Simulation summary

| Formula | Space group | System | Method | Remark | Result | observed |
|---|---|---|---|---|---|---|
| BaIrGe | P4/nmm | - | HSEsol | - | density of states within about 0.2 eV of the Fermi level 0.553 states/eV per atom | - |
| PdAgSn6 | R-3 | - | HSE12 | - | density of states within about 0.2 eV of the Fermi level 0.356 states/eV per atom | - |
| Fe<sub>2</sub>PdCo<sub>6</sub> | #12 | - | PBEsol | - | mean distance from the Co site to its 12 nearest neighbours 2.499 Å | - |
| NaHSe | #11 | - | HSE06 | - | bulk modulus 18 GPa | - |
| kagome FeGe | - | uniaxial strain ∥ [0001]: +3%, transverse dimensions constant | PBEsol | - | density of states within about 0.2 eV of the Fermi level 0.763 states/eV per atom; spin polarisation near the Fermi level -52.18 %; largest spin moment on one atom 1.412 μB; energy relative to the unstrained cell 10.59 meV/atom; uniaxial stress, positive in tension 7.944 GPa | unstrained FeGe (B35-type hexagonal kagome (CoSn type), P6/mmm): ordered moment = 1.5 μB (single crystal, for Fe, neutron scattering) |
| C<sub>10</sub>H<sub>6</sub>O<sub>6</sub> | #15 | - | PET-OMAD-S+D3(BJ) (machine-learned potential) | - | volume 9.8 Å³ per atom | volume = 10.47 Å³/atom (296 K, diffraction) |
| epsilon-TiO | - | (0001) in-plane biaxial strain of -0.75% | HSE06 | - | volume 10.0 Å³ per atom | unstrained TiO (Fm-3m): volume = 9.89 Å³/atom (diffraction) |
| Mn<sub>5</sub>Ni | #123 | - | PBEsol | doubtful | density of states within about 0.2 eV of the Fermi level 1.377 states/eV per atom; spin polarisation near the Fermi level 14.50 %; largest spin moment on one atom 0.956 μB | - |
| C<sub>8</sub>H<sub>8</sub>N<sub>2</sub>O<sub>2</sub> | #15 | - | r2SCAN+D3(BJ) | - | mean electron effective mass 2.20 electron masses | - |
| cubic CaF<sub>2</sub> | - | (110) in-plane biaxial strain of +3% | GLLB-SC | - | calculated smallest direct gap 12.81 eV | unstrained CaF2 (fluorite, Fm-3m): smallest direct gap = 11.7 eV (single crystal, Γ15-Γ1 interband transition, above exciton peak, reflection spectra) |
| Nb<sub>2</sub>Sn<sub>3</sub>Ge | #43 | - | r2SCAN+rVV10 | doubtful: it includes the strain energy of another functional's geometry | formation energy -0.13 eV per atom | - |
| PtCu<sub>3</sub>Al<sub>6</sub> | #156 | - | r2SCAN | - | calculated band gap 0.00 eV | - |
| U2Cu4Bi5 | I4/mmm | - | PET-OMat-S (machine-learned potential) | not the ground state; without LO-TO splitting | highest zone-center phonon frequency 158 cm⁻¹ | - |
| Pd<sub>4</sub>NiAgSn<sub>2</sub> | #47 | - | HSE06 | - | calculated band gap 0.00 eV | - |
| BaSr<sub>3</sub>Cd<sub>4</sub>Bi<sub>4</sub>S<sub>2</sub> | #38 | under 3 GPa | r2SCAN | doubtful | density of states within about 0.4 eV of the Fermi level 0.276 states/eV per atom | - |
| NaCrHfTe<sub>4</sub> | #8 | AFM stacking of FM (010) layers | r2SCAN | - | volume 31.4 Å³ per atom | - |
| Pd4In3Sn3 | P2/c | - | r2SCAN | - | mean distance from the Pd site to its 11 nearest neighbours 2.931 Å | - |
| L10 NiPd | - | - | EAM (force field) | without LO-TO splitting | highest zone-center phonon frequency 254 cm⁻¹ | - |
| B<sub>4</sub>BiAsSb<sub>2</sub> | #38 | (001) in-plane biaxial strain of +1.6% | evGW0@r2SCAN | - | calculated band gap 0.85 eV | - |
| NaCaIrH<sub>6</sub> | #129 | (001)-plane biaxial strain: +1.6%, cell clamped out of plane | BLYP | - | calculated smallest direct gap 3.457 eV | - |
| ZnInPSe | #160 | - | BLYP | - | hole mass (harmonic mean over directions) 0.103 m_e; shear modulus (Hill average) 25.58 GPa; Young's modulus (Hill average) 64.70 GPa; elastic constant C11 85.74 GPa; elastic constant C12 28.87 GPa | - |
| In<sub>3</sub>Ga<sub>2</sub>As<sub>3</sub>Sb<sub>2</sub> | #119 | - | PET-MAD-S 1.6 (machine-learned potential) | - | shear modulus (Hill average) 27.10 GPa; Young's modulus (Hill average) 69.33 GPa; elastic constant C11 92.64 GPa; elastic constant C12 22.97 GPa; elastic constant C13 40.52 GPa; elastic constant C33 77.76 GPa | - |
| MoP<sub>2</sub> | #12 | - | PBEsol | - | volume 14.3 Å³ per atom | - |
| TiTe2 | Pa-3 | - | LDA (VWN) | doubtful: the result may owe much to the strain of another method's geometry | net magnetic moment 0.25 μB per atom | - |
| K<sub>2</sub>SI<sub>3</sub>Br<sub>3</sub> | #42 | - | r2SCAN | - | volume 35.2 Å³ per atom | - |
| As<sub>2</sub>S<sub>2</sub>Se | #166 | (0001) in-plane biaxial strain of +0.75% | rev-vdW-DF2 | - | calculated smallest direct gap 0.622 eV | - |
| MnNi<sub>3</sub>Te<sub>2</sub>Se<sub>2</sub> | #35 | - | r2SCAN | - | formation energy -0.23 eV per atom | - |
| TlHF<sub>2</sub> | #194 | - | PBEsol | - | static dielectric constant 14.7 | - |
| Y3ScPt4Ag4 | Cm | +2.4% uniaxial strain along [100] | HSE06 | - | volume 20.0 Å³ per atom | - |
| FePtAl | #194 | - | PBEsol | - | bulk modulus 176 GPa | - |
| Ge<sub>5</sub>Si<sub>4</sub>C<sub>3</sub> | #6 | - | LDA | doubtful: it includes the strain energy of another functional's geometry | formation energy 0.42 eV per atom | - |
| MgSnP<sub>2</sub>O<sub>8</sub> | #12 | (010) in-plane biaxial strain of +0.5% | PBEsol | doubtful | hole mass (harmonic mean over directions) 1.983 m_e | - |